First-principles data

Ge2Ni7V (No. 139), at 4 GPa; r2SCAN meta-GGA; volume 12.0 Å³/atom
wurtzite AsIn, under uniaxial strain of +3% in the [0001] direction; HSE06 hybrid DFT; calculated band gap 0.28 eV; vs experimental value: AsIn (wurtzite, P63mc): band gap = 0.48 eV (nanostructure, 10 K, polarized photocurrent spectroscopy)